DFT results

- 3R-MoTe₂: HSE06@PBE calculated minimum direct energy gap 1.566 eV; vs observed: MoTe2 (P63/mmc): smallest direct gap = 1.06 eV (spectroscopic ellipsometry)
- Sc3Ga2B4Al3N12 (P3): MACE-MPA-0 (machine-learned potential) ΔEf -0.94 eV/atom